Computed values

We ran N12 on HfMoTa₂ (P4/mmm) and found that its volume is 17.9 Å³/atom.

When AlCrNiTi (F4̄3m) (uniaxial strain ε = +1.2% along [001]) is calculated with AM05, the volume is 12.8 Å³/atom.

When Ag₂InY₃ (P3̄m1) is calculated with DFT-PBEsol, the volume is 23.8 Å³/atom.

We ran DFT (r2SCAN) on AlNb₂ (I4/mcm) and found that its volume is 17.4 Å³/atom.

When Ni5PtB6 (Cm) is calculated with HISS, the volume is 9.0 Å³/atom.

We ran DFT (r2SCAN) on Cd₃PbSe₄ (R3m) and found that its volume is 31.2 Å³/atom.

We ran MS1 on rhombohedral perovskite AlLaO₃ (uniaxial strain ε = -0.8% along [0001]) and found that its volume is 10.9 Å³/atom. In the lab, unstrained AlLaO3 (R-3c) shows a volume of 11.05 Å³/atom (diffraction).

When CdMg₂O₆Zn₃ (P3m1) (+0.8% biaxial strain parallel to (101̄0)) is calculated with DFT (LDA), the volume is 9.8 Å³/atom.